- IrO2 (P42/mnm): PET-MAD (a learned potential that was trained on r2SCAN), at its own relaxed structure and not DFT's volume 10.6 Å³/atom [experiment: volume = 10.68 Å³/atom (diffraction)]
- BiCu3O2(SeO3)2Cl francisite: GGA-PBE volume 15.6 Å³/atom [experiment: volume = 14.73 Å³/atom (diffraction)]
- zinc-blende GaAs (F-43m): vdW-DF3-opt2 volume 23.2 Å³/atom [experiment: volume = 22.59 Å³/atom (diffraction)]
- ferroelectric LiNbO3: r2SCAN+rVV10 volume 10.5 Å³/atom [experiment: volume = 10.62 Å³/atom (293 K, diffraction)]
- nine-layer rhombohedral BaRuO3: PBE+D3 volume 13.8 Å³/atom [experiment: volume = 13.78 Å³/atom (diffraction)]
- hexagonal Fe2P: LAK volume 12.4 Å³/atom [experiment: volume = 11.42 Å³/atom (85 K, diffraction)]
- ThSi2-type BaGe2: HSEsol volume 27.2 Å³/atom [experiment: volume = 27.93 Å³/atom (diffraction)]
- AlCl3 (C2/m): SCAN volume 23.0 Å³/atom [experiment: volume = 22.09 Å³/atom (diffraction)]
- LBO (LiB3O5): revPBE+D3 volume 9.0 Å³/atom [experiment: volume = 9.02 Å³/atom (148 K, diffraction)]
- kagome CsTi3Bi5: PBEsol, at 300 K with vibrations, on the crystal relaxed again in that volume 30.5 Å³/atom
- ErAG (Er3Al5O12): vdW-DF3-opt2 volume 10.7 Å³/atom [experiment: volume = 10.72 Å³/atom (102 K, diffraction)]
- K3Cr2P3S12 (P21/c): r2SCAN0 (remark: it relaxed far from the starting structure) volume 27.3 Å³/atom [experiment: volume = 26.15 Å³/atom (diffraction)]
- Mo5Ge3 (P63/mcm): rVV10 volume 15.8 Å³/atom
- Li2MoO4 (R-3): HSE06+D3 volume 13.0 Å³/atom [experiment: volume = 13.49 Å³/atom (150 K, diffraction)]
- cubic RbBH4 (F-43m): rVV10 volume 13.4 Å³/atom
- MgCu2-type TmPt2: r²SCAN volume 18.2 Å³/atom [experiment: volume = 17.97 Å³/atom (diffraction)]
- B2 RhAl (Pm-3m): GGA-PBEsol volume 13.1 Å³/atom
- IrSn2 (Fm-3m): MACE-MPA-0 (a learned potential that was trained on PBE), at its own relaxed structure and not DFT's volume 21.8 Å³/atom [experiment: volume = 21.22 Å³/atom (diffraction)]
- NaLiHSiB3O8 (P21/c): r2SCAN0 volume 9.7 Å³/atom [experiment: volume = 9.90 Å³/atom (298 K, diffraction)]
- beta-NaFeO2-type LiInS2: HSE06+D3 volume 21.6 Å³/atom [experiment: volume = 22.43 Å³/atom (diffraction)]
- Cd2SiO4 (Fddd): vdW-DF2 volume 13.6 Å³/atom
- Na6Si3OS8 (P21/c): BEEF-vdW volume 22.6 Å³/atom
- rock-salt PbTe (Fm-3m): rVV10 volume 36.1 Å³/atom [experiment: volume = 33.60 Å³/atom (diffraction)]
- WCl6 (R-3): rVV10 volume 25.1 Å³/atom [experiment: volume = 25.50 Å³/atom (diffraction)]
- Cr3Si-type V3Ge: r²SCAN volume 13.4 Å³/atom [experiment: volume = 13.65 Å³/atom (diffraction)]
- HoRh2 (Fd-3m): SCAN volume 17.0 Å³/atom [experiment: volume = 17.06 Å³/atom (diffraction)]
- Th2Se5 (Pbcn): GGA-PBE volume 24.7 Å³/atom [experiment: volume = 24.07 Å³/atom (diffraction)]
- anatase TiO2 (I41/amd): HSE volume 11.3 Å³/atom [experiment: volume = 12.01 Å³/atom (diffraction)]
- scacchite (MnCl2) (R-3m): PBE0 volume 26.4 Å³/atom
- ZrSiS (P4/nmm): vdW-DF3-opt2 volume 16.9 Å³/atom [experiment: volume = 16.86 Å³/atom (diffraction)]
- Ba2GdInSe5 (Cmc21): rVV10 volume 30.9 Å³/atom [experiment: volume = 29.57 Å³/atom (153 K, diffraction)]
- KYbSiS4 (P21): GGA-PBE volume 25.6 Å³/atom [experiment: volume = 24.10 Å³/atom (298 K, diffraction)]